Calculated properties

## Pt5TaTi2(031) (Ibam, orthorhombic)
DFT (r2SCAN) results
specific surface energy: 2.1 J m⁻²

## LaPt2Al3 (C2/m)
DFT (r2SCAN) results
G: 46 GPa
modulus of elasticity in tension: 122 GPa

## Ni2Dy3B2N3(112) (I4/mmm, tetragonal), without spin polarization
DFT (r2SCAN) results
work function φ: 2.9 eV

## BABF (P-62c, hexagonal)
DD-r2SCANH with spin-orbit coupling results
calculated VBM–CBM gap: 10.8 eV
experiment: optical gap 7.52 eV (UV absorption edge)

## Ge7MoTe16 (I-4, tetragonal)
r2SCAN+rVV10 results
formation energy from the elements: 0.0 eV atom⁻¹

## Nb3C2 (R-3m, rhombohedral)
DFT (r2SCAN) results
formation energy from the elements: -0.6 eV atom⁻¹

## cobalt hexafluorozirconate (R-3, rhombohedral)
r2SCAN+rVV10 results
G: 25 GPa
modulus of elasticity in tension: 54 GPa

## zinc blende boron phosphide, Ge_P defect
r2SCAN, against HSE06's band edges results
depth ΔE of the deepest defect level from the closer of E_c and E_v: 0.25 eV
germanium acceptor ionization energy: 0.25 eV